| Compound | Space group | Case | Theory | Remark | Result | measured |
|---|---|---|---|---|---|---|
| Ru2PtAl3 | Cmmm | at 3 GPa | HSE03 | - | lowest optical-branch frequency at the BZ center (negative for an imaginary mode) 115.2 cm-1 | - |
| rhombohedral barium metatitanate | - | +1% uniaxial strain along [11-20] | PBEsol | without LO-TO splitting | highest optical phonon frequency at Γ 513 cm-1 | unstrained BaTiO3 (R3m): highest zone-centre phonon = 522 cm⁻¹ (single crystal, Raman scattering) |
| GeSiC2 | R3m | at 20 GPa | HSE06 | - | computed minimum direct band gap 2.890 eV | - |
| cubic intermetallic HfCo4Pt | F-43m, #216 | - | SevenNet-l3i5 (machine-learned potential) | - | volume per atom 13.0 Å^3/atom | - |
| HfNb3Ta4Ge4 | Amm2 | - | rev-vdW-DF2 | - | density of states within about 0.4 eV of the Fermi energy 0.518 states/eV per atom | - |
| monoclinic CrO6Pb2Sb | C2/m, #12 | - | HISS | - | net magnetization 0.30 μ_B/atom | - |
| MgZnS2 | R3m | -4.5% biaxial strain in the (0001) plane | PBEsol | - | computed minimum direct band gap 2.398 eV | - |
| tetragonal TiTaC2 (titanium tantalum carbide) | P4mm, #99 | - | r2SCAN | - | length of lattice vector a 3.115 Å; c-axis length 13.19 Å; density ρ 9.843 g/cm^3; average nearest-neighbor distance 2.162 Å | - |